{"formula": "pyrite-type SnO2", "case": "(0 0 1) surface, film thickness 7.7 Å", "xc": "PBEsol", "theoretical smallest direct gap [eV]": 0.856, "experiment": "bulk SnO2 (rutile, P42/mnm): band gap 3.7 eV (0 K)"}
{"formula": "SiGeO4", "sg": "Cmmm, No. 65", "case": "(0 1 0) surface, film thickness 12.4 Å", "xc": "LAK", "remark": "doubtful: it includes the strain energy of another functional's geometry", "surface energy [J/m²]": 1.24}
{"formula": "thortveitite-type Sc2Si2O7", "xc": "PBEsol", "volume [Å³ per atom]": 11.5, "experiment": "volume 11.47 Å³/atom (diffraction)"}
{"formula": "Fe3Ni2", "case": "(0001) film, about 8 Å thick ({111} on the underlying cubic axes), with Mo for the outermost Fe", "xc": "PBE", "remark": "doubtful", "mean distance to the nearest neighbour [Å]": 2.369, "height between the outermost atoms [Å]": 7.217, "distance from a replaced site to the nearest atom of the rest of the film [Å]": 2.370}
{"formula": "Pt8Si3Ge", "sg": "P4/mmm, No. 123", "xc": "PBE", "bulk modulus [GPa]": 198}
{"formula": "Ga2AlAsSb2", "sg": "Imm2, No. 44", "case": "(0 1 0) surface, film thickness 8.5 Å", "xc": "HSE06", "ionization potential [eV]": 5.08}
{"formula": "Y2Sc3AlN6", "sg": "Cm, No. 8", "case": "neutral vacant N site (next to 1 Sc and 4 Y), 36-atom cell, μi = μi(pure element)", "xc": "PBE", "remark": "doubtful: it includes the strain energy of another functional's geometry", "formation energy [eV]": 2.89}
{"formula": "Nb", "sg": "Im-3m", "xc": "PBEsol", "volume [Å³ per atom]": 17.5, "experiment": "volume 18.56 Å³/atom (diffraction)"}
{"formula": "Al2InGaTe4", "sg": "I222, No. 23", "xc": "PBEsol", "formation energy [eV per atom]": -0.20}
{"formula": "Ga5PAs2Sb2", "sg": "R3m, No. 160", "case": "(11-20) surface, film thickness 6.2 Å", "xc": "PBE", "ionization potential [eV]": 4.86}
{"formula": "wurtzite SiGe", "case": "(10-10) surface, 6.8-Å-thick slab passivated with hydrogen", "xc": "GLLB-SC", "theoretical smallest direct gap [eV]": 1.712}
{"formula": "SnGe5Si2", "sg": "Cm, No. 8", "case": "In-for-Ge substitution (site 2 of 3), In doping level: 20%", "xc": "RPBE", "density of states within about 0.4 eV of the Fermi level [states/eV per atom]": 0.323}